{"compound": "monoclinic C2 Mg1 N4 Zn1", "space_group": "C2/m, no. 12", "method": "HSE06", "calculated least direct gap [eV]": 4.41, "density [g/cm³]": 3.25}
{"compound": "cubic Li9 N1 S3", "space_group": "Pm-3m, no. 221", "method": "HSE06", "calculated least direct gap [eV]": 3.49}
{"compound": "orthorhombic H2 Na7 O12 P3", "space_group": "Pmn2_1, no. 31", "method": "HSE06", "calculated least direct gap [eV]": 5.56}
{"compound": "monoclinic scandium oxyiodide", "space_group": "C2/m, no. 12", "method": "HSE06", "calculated least direct gap [eV]": 3.30}
{"compound": "BPO3F2", "space_group": "Cc", "method": "HSE06", "calculated least direct gap [eV]": 9.00}
{"compound": "V2WO8", "space_group": "Cm", "method": "HSE06", "calculated least direct gap [eV]": 3.01}
{"compound": "Pb3Se2Br2", "space_group": "R-3m", "method": "HSE06+D3", "calculated least direct gap [eV]": 1.42, "density [g/cm³]": 7.34, "energy above competing phases [meV/atom]": 33, "experiment": "Pb3Se2Br2 (cubic): density = 7.707 g/cm³ (X-ray density)"}
{"compound": "LiBiS2", "space_group": "Fd-3m", "method": "r2SCAN", "calculated least direct gap [eV]": 2.37}
{"compound": "Cs2TeS2", "space_group": "Imm2", "method": "HSE06", "calculated least direct gap [eV]": 1.97}
{"compound": "monoclinic bismuth tantalate", "space_group": "C2/c, no. 15", "method": "HSE06", "calculated least direct gap [eV]": 4.12, "experiment": "BiTaO4 (P-1): band gap = 2.77 eV (powder, UV-visible diffuse reflectance)"}
{"compound": "cubic K1 Na2 Sb1", "space_group": "Fm-3m, no. 225", "method": "HSE06", "calculated least direct gap [eV]": 1.41, "experiment": "band gap = 1.0 eV (cubic, p-type photocathode)"}
{"compound": "InBr", "space_group": "Cmcm", "method": "HSE06+D3", "calculated least direct gap [eV]": 1.61, "density [g/cm³]": 5.27, "experiment": "smallest direct gap = 2.33 eV (2 K, polarised reflection), density = 4.96 g/cm³ (orthorhombic, 298 K)"}